We ran rVV10 on WSn3S6Se2 (space group P3m1) and found that its atomic volume is 23.3 Å3/atom.
When AgZn2Nb (space group P4/mmm) is calculated with DFT-PBEsol, the atomic volume is 15.3 Å3/atom.
We ran PET-OMAD-S (machine-learned potential) on WVGe4 (space group C2/m) and found that its atomic volume is 14.6 Å3/atom.
We ran PET-OMat-S (machine-learned potential) on HfZr3V4Ge4 (space group I4mm) and found that its atomic volume is 16.9 Å3/atom.
When ordered Rb0.5K0.5Br (space group Fm-3m) is calculated with hybrid DFT (HSE06), the atomic volume is 34.3 Å3/atom.
We ran CHGNet 0.3.0 (machine-learned potential) on BiNiRbF6 (space group P3) and found that its atomic volume is 19.0 Å3/atom.
When ordered Ba0.5Sr0.5MoO4 (space group Pm) (under biaxial strain of -0.8% in the (100) plane) is calculated with DFT (r2SCAN), the atomic volume is 16.3 Å3/atom.
We ran PET-OMAD-S+D3(BJ) (machine-learned potential) on bixbyite In2O3 (space group Ia-3) (under biaxial strain of +1.2% in the (001) plane) and found that its atomic volume is 13.1 Å3/atom. When unstrained In2O3 (Ia-3) is measured, the volume is 12.94 Å³/atom (diffraction).
When RbBiSTe (space group R3m) is calculated with r2SCAN+rVV10, the atomic volume is 33.0 Å3/atom.
We ran DFT (LDA) on SrCd2Bi2 (space group P-3m1) and found that its atomic volume is 30.3 Å3/atom.
When ordered Cu2Si0.5Ge0.5S2Te (space group Cm) is calculated with r2SCAN+SOC, the atomic volume is 20.5 Å3/atom.
When MgHgS2 (space group P-4m2) is calculated with PET-OMAD-S (machine-learned potential), the atomic volume is 23.8 Å3/atom.
We ran r2SCAN+D3(BJ) on Sn2O3 (space group P21/c) (under biaxial strain of -2.25% in the (001) plane) and found that its atomic volume is 13.5 Å3/atom.
We ran hybrid DFT (HSE06) on AlFe4VSi2 (space group R-3m) (under biaxial strain of -1.5% in the (10-10) plane) and found that its atomic volume is 10.3 Å3/atom.
When PtMgO3 (space group Cmcm) is calculated with hybrid DFT (HSE06), the atomic volume is 10.1 Å3/atom.
We ran DFT-PBEsol on YSeF (space group P4/nmm) and found that its atomic volume is 17.2 Å3/atom. As measured, YSeF (Pnma) has a volume of 21.28 Å³/atom (diffraction).